When Pb3GeSe4 [P4/mmm] is calculated with DFT (LDA) (remark: without LO-TO splitting), the maximum zone-center phonon frequency (no LO-TO splitting) is 159 cm⁻¹. Experimentally, unstrained AlP (F-43m) has a zone-centre TO phonon of 13.2 THz. We ran PET-OMAD-S (machine-learned potential) on zincblende AlP (+1.12% shear deformation between [110] and [001]) (remark: without LO-TO splitting) and found that its maximum zone-center phonon frequency (no LO-TO splitting) is 433 cm⁻¹. We ran PET-OMAD-S+D3(BJ) (machine-learned potential) on ordered Hg₀.₅Zn₀.₅S [No. 156] (biaxially strained by +0.5% in the (101̄0) plane) (remark: without LO-TO splitting) and found that its maximum zone-center phonon frequency (no LO-TO splitting) is 337 cm⁻¹. We ran DFT-PBEsol on anti-Ruddlesden-Popper Ca4Sb2O [I4/mmm] (+0.8% biaxial strain in the (001) plane) (remark: without LO-TO splitting) and found that its maximum zone-center phonon frequency (no LO-TO splitting) is 329 cm⁻¹. We ran PET-MAD-S 1.6 (machine-learned potential) on CdSb₂ [No. 11] (remark: without LO-TO splitting) and found that its maximum zone-center phonon frequency (no LO-TO splitting) is 149 cm⁻¹. In the lab, ZrSiS (tetragonal PbFCl-type, P4/nmm) at ambient pressure shows a highest zone-centre phonon of 347 cm⁻¹ (single crystal, 300 K, Raman spectroscopy). When ZrSiS [P4/nmm] (at 6 GPa) is calculated with DFT-PBEsol (remark: without LO-TO splitting), the maximum zone-center phonon frequency (no LO-TO splitting) is 391 cm⁻¹. When ordered Ga₀.₅Al₀.₅As₀.₅Sb₀.₅ [No. 160] (+4.5% shear deformation between [11̄00] and [112̄0]) is calculated with DFT-PBEsol (remark: without LO-TO splitting), the maximum zone-center phonon frequency (no LO-TO splitting) is 329 cm⁻¹. We ran DFT-PBE on BiAlSb₂ [No. 115] (remark: without LO-TO splitting) and found that its maximum zone-center phonon frequency (no LO-TO splitting) is 277 cm⁻¹. We ran DFT-PBEsol on wurtzite BeS (remark: without LO-TO splitting) and found that its maximum zone-center phonon frequency (no LO-TO splitting) is 610 cm⁻¹. We ran SevenNet-0 (machine-learned potential) on NbN [No. 225] (remark: without LO-TO splitting) and found that its maximum zone-center phonon frequency (no LO-TO splitting) is 412 cm⁻¹. We ran PET-OMAD-S+D3(BJ) (machine-learned potential) on a freestanding sheet of Hf₃S₅Se (ε_biax = +1.5% in plane) (remark: without LO-TO splitting) and found that its maximum zone-center phonon frequency (no LO-TO splitting) is 308 cm⁻¹. We ran MACE-MPA-0 (machine-learned potential) on CaHfCd4Sb4 [P2/m] (remark: doubtful: it relaxed to a cell whose proportions differ from the given one's by over 8%; without LO-TO splitting) and found that its maximum zone-center phonon frequency (no LO-TO splitting) is 150 cm⁻¹. When In2SeS [R3m] (at 4 GPa) is calculated with PBE+D3(BJ) (remark: without LO-TO splitting), the maximum zone-center phonon frequency (no LO-TO splitting) is 282 cm⁻¹. In the lab, unstrained MoP (P-6m2) shows a highest zone-centre phonon of 409 cm⁻¹ (single crystal, Raman at room temperature). We ran DFT (LDA) on WC-type MoP ((0001) in-plane biaxial strain of -2.25%, no out-of-plane cell relaxation) (remark: without LO-TO splitting) and found that its maximum zone-center phonon frequency (no LO-TO splitting) is 455 cm⁻¹. When NaAuTe [No. 194] (+1% uniaxial deformation along [0001]) is calculated with MACE-MPA-0 (machine-learned potential) (remark: without LO-TO splitting), the maximum zone-center phonon frequency (no LO-TO splitting) is 142 cm⁻¹. In the lab, CdS (F-43m) shows a highest zone-centre phonon of 246 cm⁻¹ (film, 4.1 nm, 100 K, in situ resonant Raman). We ran PBE+D3(BJ) on zincblende CdS [No. 216] (+2% uniaxial deformation along [001]) (remark: without LO-TO splitting) and found that its maximum zone-center phonon frequency (no LO-TO splitting) is 237 cm⁻¹. We ran Stillinger-Weber (force field) on CdZnSe2 [R3m] (+2% biaxial strain in the (0001) plane) (remark: without LO-TO splitting) and found that its maximum zone-center phonon frequency (no LO-TO splitting) is 310 cm⁻¹. We ran PET-OMAD-S+D3(BJ) (machine-learned potential) on InGa5Al2S8 [P3m1] (remark: without LO-TO splitting) and found that its maximum zone-center phonon frequency (no LO-TO splitting) is 451 cm⁻¹. When ordered GaTe₀.₅Se₀.₅ [No. 187] (external pressure of 4 GPa) is calculated with PBE+D3(BJ) (remark: without LO-TO splitting), the maximum zone-center phonon frequency (no LO-TO splitting) is 313 cm⁻¹. When PbZnSSe [No. 156] is calculated with DFT-PBEsol (remark: without LO-TO splitting), the maximum zone-center phonon frequency (no LO-TO splitting) is 286 cm⁻¹. When ZrTaF₆ [No. 225] is calculated with DFT (LDA) (remark: without LO-TO splitting), the maximum zone-center phonon frequency (no LO-TO splitting) is 581 cm⁻¹. When HfGeSi₂O₈ [No. 5] is calculated with SevenNet-0 (machine-learned potential) (remark: without LO-TO splitting), the maximum zone-center phonon frequency (no LO-TO splitting) is 1101 cm⁻¹. We ran SevenNet-l3i5 (machine-learned potential) on Sr2PtSO6 [C2/m] (remark: without LO-TO splitting) and found that its maximum zone-center phonon frequency (no LO-TO splitting) is 724 cm⁻¹. In the lab, AlSb (F-43m) shows a highest zone-centre phonon of 319 cm⁻¹ (infrared reststrahlen reflectivity). We ran DFT-PBEsol on wurtzite AlSb [No. 186] (remark: without LO-TO splitting) and found that its maximum zone-center phonon frequency (no LO-TO splitting) is 320 cm⁻¹.